DFT results

InSeCl (indium selenochloride) [Pmmn] | r2SCAN+rVV10 (remark: or more) | effective hole mass mh* along the direction of largest mass: 50 m_e
Au3 Si1 Tl1 [Amm2] | r²SCAN | net magnetization: 0.00 μB/atom
Cu1 In3 Pb2 S7 [Cm] | r²SCAN | density: 5.97 g/cm³ | energy relative to competing phases: 49 meV per atom | atomization energy per atom: 3.53 eV per atom
Li3 Na1 O12 Ta4 [Im-3] | r2SCAN+rVV10 | V/N: 10.7 Å³ per atom
K2PdBr4 (dipotassium tetrabromopalladate) [P4/mmm] | HSE06+D3 | V/N: 31.7 Å³ per atom [experiment: volume = 33.79 Å³/atom (diffraction)]
Be1 Cl1 I1 [Cmmm], carriers: holes | PBEsol, with HSE06's band energies | μp along the axis of maximum hole mobility, from full matrix elements: 28 cm2/V·s | weighted hole mobility μ(m*_DOS/me)^(3/2): 53 cm2/V·s | hole transport relaxation time τh: 13 fs | magnitude of the Seebeck coefficient at a hole concentration of 10¹⁸ cm⁻³ in that model: 530 uV/K | acoustic-phonon contribution to the hole resistivity, to the nearest 5%: 15 % | density of states effective mass m*d of holes from HSE06 bands: 2.23 m_e
La1 Sb2 Te1 [Cmcm] | r²SCAN | computed E_gap: 0.00 eV
Cs2KRhF6 [Fm-3m] | HSE | computed lowest direct bandgap: 4.69 eV
NaSrSn2 [Cmcm] | r²SCAN | formation enthalpy: -0.37 eV per atom
Cs4 Pb1 Se3 [Cm] | r2SCAN with spin-orbit coupling | VBM spin splitting (r2SCAN): 1 meV | r2SCAN Rashba coefficient αR at the valence band maximum: 0.03 eV Å | r²SCAN spin-splitting energy ΔE at the CBM: 45 meV | αR (CBM, r2SCAN): 0.29 eV Å | proportion of conduction band edge spin polarization along one axis, r2SCAN meta-GGA: 72 %
PtPb [P63/mmc] | r2SCAN+rVV10 | V/N: 21.9 Å³ per atom [experiment: volume = 21.49 Å³/atom (diffraction)]
HgC4F6 [P-1] | HSE | computed E_gap: 5.02 eV
Li2 O2 Zn1 [P4_2/nmc] | HSE | formation enthalpy: -1.73 eV per atom
Na2Ni3S4 [P1] | r²SCAN | computed E_gap: 0.15 eV
Ca1 Ga1 Ge1 [P-6m2] | r2SCAN, for the best-conducting or the mean polarisation | interband onset energy (interband ε₂ = 1, best-conducting or average polarisation): 0.74 eV | lowest plasmon energy (best-conducting or mean polarization): 13.59 eV
Au3 Ta1 Te4 [I-42m] | r2SCAN+rVV10 | formation enthalpy: 0.04 eV per atom